First-principles data

defect chalcopyrite ZnGa₂Se₄ (I4̄), (001) biaxial strain, ε = -2%; PBEsol (remark: without LO-TO splitting); top optical phonon: 262 cm-1; vs expt.: unstrained ZnGa2Se4 (I-4): highest zone-centre phonon = 259 cm⁻¹ (room-temperature Raman)
ScHO₂ (Cmc2₁); CHGNet 0.3.0+D3(BJ) (machine-learned potential) (remark: without LO-TO splitting); top optical phonon: 2967 cm-1
MnFeNi6 (Pmm2); MACE-MPA-0 (machine-learned potential) (remark: without LO-TO splitting); top optical phonon: 271 cm-1
Cd₃F₂Br₄ (I4/mmm), (001) biaxial strain, ε = +1.6%; PBEsol (remark: without LO-TO splitting); top optical phonon: 484 cm-1
ordered Ge₀.₇₅Si₀.₂₅ (P6̄m2), -1% axial strain in the [0001] direction; PBE (remark: without LO-TO splitting); top optical phonon: 447 cm-1
BiSbO₄ (Cmmm), (001) biaxial strain, ε = +0.8%; PBEsol (remark: without LO-TO splitting); top optical phonon: 675 cm-1; vs expt.: unstrained BiSbO4 (C2/c): highest zone-centre phonon = 783 cm⁻¹ (powder, Raman)
ferroelectric orthorhombic HfO₂, uniaxial [100] strain of +2.4%, laterally clamped; PBEsol (remark: without LO-TO splitting); top optical phonon: 713 cm-1; vs expt.: unstrained HfO2 (P21/c): highest zone-centre phonon = 773 cm⁻¹ (Raman scattering)
sphalerite (ZnS); PBE (remark: without LO-TO splitting); top optical phonon: 263 cm-1; vs expt.: highest zone-centre phonon = 277.5 cm⁻¹ (16 K, Raman scattering)
Cr₃Pb (Pm3̄n); MACE-MPA-0 (machine-learned potential) (remark: without LO-TO splitting); top optical phonon: 187 cm-1
YHf2Zr (Pmm2), +1.2% uniaxial strain along [001]; r2SCAN (remark: without LO-TO splitting); top optical phonon: 170 cm-1
ordered In₀.₅Al₀.₅P (P3m1); PBE (remark: without LO-TO splitting); top optical phonon: 401 cm-1
AlB2-type TaB2 (P6/mmm); LDA (remark: without LO-TO splitting); top optical phonon: 827 cm-1
MoSSe (P6̄m2), [112̄0]–[11̄00] shear strain: +4.5%; GFN1-xTB (tight binding) (remark: without LO-TO splitting); top optical phonon: 390 cm-1; vs expt.: MoSSe (P3m1): highest zone-centre phonon = 442 cm⁻¹ (film, 1 layer, 10 K, Raman)
ZrAsBr, sheet, +4% biaxial strain in its plane; PBE (remark: without LO-TO splitting); top optical phonon: 234 cm-1
RuSi (P213), on the lattice of FeSi; r2SCAN (remark: without LO-TO splitting); top optical phonon: 577 cm-1
Na2LiSbO4 (P-6m2), +0.5% biaxial strain in the (0001) plane; MACE-MPA-0 (machine-learned potential) (remark: without LO-TO splitting); top optical phonon: 786 cm-1
B1 ZrN, (001) biaxial strain, ε = +0.75%; PBE (remark: without LO-TO splitting); top optical phonon: 484 cm-1
TiSiO₄ (F4̄3m), under 6 GPa pressure; PBEsol (remark: without LO-TO splitting); top optical phonon: 1146 cm-1
Ru₂NbCN₂ (Pm); MACE-MPA-0 (machine-learned potential) (remark: without LO-TO splitting); top optical phonon: 523 cm-1
ordered In₀.₆Ga₀.₂Al₀.₂N (R3m); PET-OMat-S (machine-learned potential) (remark: without LO-TO splitting); top optical phonon: 736 cm-1
ScGe₂TaO₆ (Pmm2); MACE-MPA-0 (machine-learned potential) (remark: without LO-TO splitting); top optical phonon: 765 cm-1
CdSe (F4̄3m), with the lattice vectors of CdS; Stillinger-Weber (force field) (remark: without LO-TO splitting); top optical phonon: 285 cm-1; vs expt.: unstrained CdSe (zincblende, F-43m): zone-centre TO phonon = 169 cm⁻¹ (300 K)
ordered CdS₀.₅Se₀.₅ (P4̄m2), biaxially strained by +4.5% in the (001) plane, cell otherwise fixed; Stillinger-Weber (force field) (remark: without LO-TO splitting); top optical phonon: 346 cm-1
HfScTi₂Si₄ (Pm); PET-OMAD-S (machine-learned potential) (remark: without LO-TO splitting); top optical phonon: 430 cm-1
Ga5In3N8 (P3m1); PBE (remark: without LO-TO splitting); top optical phonon: 681 cm-1
InAlAsP (P3m1); r2SCAN (remark: without LO-TO splitting); top optical phonon: 413 cm-1
MgZn₂O₃ (I4̄m2), (001) biaxial strain, ε = -2.4%; SevenNet-l3i5 (machine-learned potential) (remark: without LO-TO splitting); top optical phonon: 590 cm-1
B2NP (P-6m2); GFN1-xTB (tight binding) (remark: doubtful: it relaxed to a cell whose proportions differ from the given one's by over 8%; without LO-TO splitting); top optical phonon: 1343 cm-1
ordered Mg₀.₅Zn₀.₅SnO₃ (Cm); MACE-MPA-0 (machine-learned potential) (remark: without LO-TO splitting); top optical phonon: 624 cm-1
Pt₃Fe (Pm3̄m), with the lattice vectors of Ni₃Fe; PBE (remark: without LO-TO splitting); top optical phonon: 361 cm-1
willemite-II Si₃N₄ (I4̄3d); SevenNet-0+D3(BJ) (machine-learned potential) (remark: without LO-TO splitting); top optical phonon: 939 cm-1; vs expt.: Si3N4 (P63/m): highest zone-centre phonon = 1047 cm⁻¹ (Raman)
ordered CdSe₀.₅Te₀.₅ (R3m); PBEsol (remark: without LO-TO splitting); top optical phonon: 176 cm-1